Computed values

r²SCAN+rVV10 predicts that Cr2VS4 in C2/m, monoclinic has a density of 4.07 g/cm³, an energy above competing phases of -34 meV/atom and a cohesive energy of 4.71 eV/atom.
r2SCAN meta-GGA predicts that CdMn6O8 in Fm-3m, cubic has a density of 5.77 g/cm³, an energy above competing phases of 235 meV/atom, a cohesive energy of 4.59 eV/atom and a states at Fermi level of 0.25 per eV per atom.
GW (G0W0 from r²SCAN) gives Cu2GaAlSe4 in Pc, monoclinic (start: r²SCAN) a calculated band gap of 1.27 eV. In experiments on CuAl0.5Ga0.5Se2 (alloy), the band gap is 2.21 eV (single crystal, 10 K, from A exciton series, wavelength-modulated reflectivity).
HSE06 hybrid DFT predicts that Au3SBr in R3m, rhombohedral has a calculated band gap of 2.87 eV.
r2SCAN meta-GGA predicts that NaBiTc2O6 in Pmc2_1, orthorhombic has a density of 7.34 g/cm³ and a cohesive energy of 4.92 eV/atom.
r²SCAN+rVV10 gives Na2W4O13 in P-1, triclinic a shear modulus of 32 GPa and a Young's modulus of 83 GPa.
r²SCAN+U gives La2ZnFeO6 in P2_1/c, monoclinic a density of 6.80 g/cm³, an energy above competing phases of 20 meV/atom and a states at Fermi level of 0.09 per eV per atom.
rev-vdW-DF2 gives Mg(OH)Cl in P6_3mc, hexagonal a density of 2.49 g/cm³ and an energy above competing phases of -28 meV/atom.
Boltzmann equation in PET-MAD (on a structure that the potential relaxed and DFT didn't) gives BaSrTe4 in I422, tetragonal (temperature: 300) a free path beyond which half of the heat is carried at 300 K by the Boltzmann equation in a learned potential of 15.2 nm.
r2SCAN meta-GGA gives NaSrIn8 in P4/mmm a volume of 28.9 Å³ per atom.
r2SCAN meta-GGA predicts that ZrO2 in I4/m, tetragonal has a volume of 16.2 Å³ per atom. As measured, ZrO2 (P21/c) has a volume of 11.74 Å³/atom (diffraction).
r²SCAN+rVV10 gives Cs2PbHgCl6 in C2/m an energy of formation of -1.64 eV per atom.